Computed values

## orthorhombic ordered Ge0.25Si0.75O2 in Immm, no. 71
HSE06@PBE results
calculated maximum gap around the Fermi energy: 5.505 eV
calculated E_LUMO − E_HOMO: 5.505 eV

## orthorhombic ZrAlB4 (zirconium aluminum boride) in Pmmm, no. 47, hafnium on the zirconium site (Hf_Zr), biaxially strained by +1% in the (001) plane ({10-10} in parent hexagonal indices), 1 out of 4 replaced
GGA-PBE results
lattice parameter along the a axis: 3.143 Å
length of lattice vector b: 3.458 Å
cell parameter along the c axis: 5.290 Å
average of the 12 shortest interatomic distances from the doping site: 2.492 Å
relative change in mean atomic volume: -0.169 %

## CoNi3Si4 in P21/m, (001) surface, 7.7 Å film
GGA-PBE results
density of states within about 0.2 eV of the Fermi energy: 0.454 states/eV per atom

## tetragonal RhNiAs (rhodium nickel arsenide) in P4/nmm, no. 129, (001) slab, 12.2 Å thick film
r²SCAN results
surface energy per unit area: 1.60 J/m2

## AuAgIn in F-43m
GGA-PBEsol results
lattice parameter along the a axis: 6.372 Å

## orthorhombic intermetallic CoPt2Cu in Pmmm, no. 47, neutral vacant platinum site (Va_Pt), supercell size: 32 atoms
GGA-PBEsol results
density of states within about 0.4 eV of the Fermi energy: 0.998 states/eV per atom
spin polarization near the Fermi level: -49.42 %
total spin magnetic moment of the cell: 21.13 μ_B
maximum local spin moment: 2.023 μ_B

## orthorhombic ZrSi2 (zirconium silicide) in Fddd, no. 70, (001) slab, 11.2 Å thick film
RPBE results
WF: 3.25 eV
measured: ZrSi2 (Cmcm): work function 3.95 eV

## monoclinic MoSeTe in Pm, no. 6
LDA results
density of states within about 0.4 eV of the Fermi energy: 0.344 states/eV per atom

## hexagonal SnSSe in P63mc, no. 186, neutral sulfur interstitial (S_i), biaxially strained by +1.6% in the (0001) plane (ordered-cell indices), supercell of 24 atoms, chemical potentials of the pure elements
LDA results
remark: doubtful: it includes the strain energy of another functional's geometry
E_form: 0.55 eV

## trigonal ordered MgS0.5Se0.25Te0.25 in P3m1, no. 156, neutral selenium antisite on the tellurium site (Se_Te), supercell size: 32 atoms, reference: pure elements
r²SCAN results
remark: doubtful: it includes the strain energy of another functional's geometry
E_form: -0.98 eV

## AlN (aluminum nitride), (0001) film, thickness ~15 Å, In replacing the outermost Al atoms
GGA-PBEsol results
calculated minimum direct band gap: 0.555 eV

## orthorhombic PtNiGe2 (platinum nickel germanide) in Pmn21, no. 31, (100) slab, 5.4 Å thick film
PET-OMAD-S (machine-learned potential) results
surface energy per unit area: 1.45 J/m2

## trigonal BeCl2 (beryllium chloride) in P-3m1, no. 164, sheet, N = 3 layers
PBE+D3(BJ) results
average nearest-neighbor distance ⟨dNN⟩: 2.249 Å
thickness t measured between outermost atomic centres: 14.03 Å

## monoclinic Ga2O3, (110) slab, 12.0 Å thick film
PET-MAD-S 1.6 (machine-learned potential) results
surface energy per unit area: 1.77 J/m2

## rhombohedral intermetallic CuAl in R-3m, no. 166, (11-20) slab, 5.5 Å thick film
WC results
remark: doubtful: it includes the strain energy of another functional's geometry
surface energy per unit area: 1.53 J/m2

## triclinic ordered Mg0.5Zn0.5Ge0.5Si0.5N2 in P1, no. 1
GGA-PBE results
electron band mass: 0.27 m_e

## AgAu in P4/mmm, (101) surface, 11.7 Å film
GGA-PBEsol results
surface energy per unit area: 1.04 J/m2

## MoGe2 in Pnma, (100) surface, 6.3 Å film
GGA-PBEsol results
calculated band gap: 0.00 eV
measured: bulk MoGe2 (phase not stated): band gap 0 eV (metallic, no gap)

## tetragonal ThHfSi2O8 in I-4m2, no. 119
r²SCAN results
electron band mass: 1.87 m_e

## MoGeSi in I4mm
GGA-PBEsol results
density of states within about 0.2 eV of the Fermi energy: 0.126 states/eV per atom

## rhombohedral InGaO3 (indium gallium oxide) in R3c, no. 161
PW91 results
V/N: 11.5 Å³/atom
measured: InGaO3 (P63/mmc): volume 11.42 Å³/atom (diffraction)

## Ni2InSb in Pmn21, (100) surface, 5.7 Å film
GGA-PBE results
remark: doubtful: it includes the strain energy of another functional's geometry
surface energy per unit area: 0.96 J/m2

## orthorhombic FeTeS in Pmn21, no. 31, (010) slab, 9.6 Å thick film
GGA-PBEsol results
remark: doubtful
average nearest-neighbor distance ⟨dNN⟩: 2.268 Å
film thickness (nucleus to nucleus): 9.570 Å
separation of the closest pair of atoms: 2.161 Å

## hexagonal ordered Sn0.5Si0.5C in P63mc, no. 186, (10-10) slab, 11.6 Å thick film
GGA-PBE results
remark: doubtful: the gap is so narrow that the bands may be crossed or inverted
calculated minimum direct band gap: 0.019 eV